formula, symmetry, case, method, volume per atom [Å³ per atom], measured
cubic boron monophosphide, -, -, DFT (PBE), 12, volume = 11.68 Å³/atom (diffraction)
ordered Mg0.75Zn0.25O, P4/mmm, biaxially strained by -0.8% in the (001) plane, DFT (PBEsol), 9, -
zinc-blende GaAs, F-43m, +2.4% uniaxial strain along [110], DFT (PBEsol), 23, unstrained GaAs (F-43m): volume = 22.59 Å³/atom (diffraction)
RhCuAl2, P3m1, -, r2SCAN meta-GGA, 14, -